PBE+D3(BJ) run on tetragonal potassium aluminum indium telluride (K2AlInTe4) (No. 121) finished: mean atomic volume = 32.4 Å^3/atom
GFN1-xTB (tight binding) run on Al2AsP (P-4m2) finished: mean atomic volume = 21.4 Å^3/atom
GGA-PBE run on rhombohedral cobalt chromium iron oxide (Co2CrFe3O8) (No. 166) (remark: not the ground state) finished: mean atomic volume = 9.8 Å^3/atom
PET-OMAD-S+D3(BJ) (machine-learned potential) run on WMo2Si6 (C222) finished: mean atomic volume = 12.8 Å^3/atom
SevenNet-0 (machine-learned potential) run on triclinic yttrium titanium nickel oxide (Y4Ti3NiO12) (No. 2) (remark: not the ground state) finished: mean atomic volume = 11.7 Å^3/atom
PET-OMat-S (machine-learned potential) run on wurtzite indium phosphide (No. 186) finished: mean atomic volume = 26.4 Å^3/atom; vs measured: InP (F-43m): volume = 25.03 Å³/atom (diffraction)
GGA-PBEsol run on cubic hafnium iron selenide (HfFeSe) (No. 216) finished: mean atomic volume = 15.7 Å^3/atom
GGA-PBEsol run on cubic hafnium zirconium indium nitride (Hf6ZrInN8) (No. 225) finished: mean atomic volume = 11.5 Å^3/atom
GGA-PBEsol run on GeSiO4 (C2221) finished: mean atomic volume = 14.6 Å^3/atom
GFN1-xTB (tight binding) run on rhombohedral ordered Sn0.0625Ge0.0625Si0.875 (No. 146) finished: mean atomic volume = 20.5 Å^3/atom
SevenNet-l3i5 (machine-learned potential) run on monoclinic GeN2OSi (No. 4) finished: mean atomic volume = 13.1 Å^3/atom
GGA-PBEsol run on orthorhombic platinum silicide (No. 62) finished: mean atomic volume = 14.9 Å^3/atom; vs measured: volume = 14.79 Å³/atom (diffraction)
PBE+D3(BJ) run on MoSSe (P-3m1) finished: mean atomic volume = 18.5 Å^3/atom
GGA-PBE run on trigonal As2B6N3P (No. 157) finished: mean atomic volume = 9.5 Å^3/atom
PBE+D3(BJ) run on orthorhombic ordered SnS1.5Te0.5 (No. 26) finished: mean atomic volume = 25.0 Å^3/atom
SCAN run on zincblende aluminum phosphide (No. 216) finished: mean atomic volume = 20.5 Å^3/atom
PBE+D3(BJ) run on monoclinic HfS3SeSn (No. 8) finished: mean atomic volume = 23.1 Å^3/atom
PET-OMat-S (machine-learned potential) run on monoclinic Ge2SSnTe2 (No. 8) finished: mean atomic volume = 27.7 Å^3/atom
MACE-MPA-0 (machine-learned potential) run on rhombohedral indium aluminum oxide (InAlO3) (No. 155) finished: mean atomic volume = 10.8 Å^3/atom
MACE-MPA-0 (machine-learned potential) run on CuAl (Pm-3m) finished: mean atomic volume = 13.2 Å^3/atom; vs measured: CuAl (C2/m): volume = 14.03 Å³/atom (diffraction)
GGA-PBE run on tetragonal Fe-Ni compound Fe4Ni (No. 87) finished: mean atomic volume = 11.7 Å^3/atom
PET-OMAD-S (machine-learned potential) run on HfZrO4 (Pban) finished: mean atomic volume = 11.0 Å^3/atom
MACE-MPA-0 (machine-learned potential) run on monoclinic scandium aluminum indium nitride (Sc4AlInN6) (No. 8) finished: mean atomic volume = 11.2 Å^3/atom
GGA-PBE run on monoclinic nickel platinum arsenide (NiPtAs4) (No. 14) finished: mean atomic volume = 17.6 Å^3/atom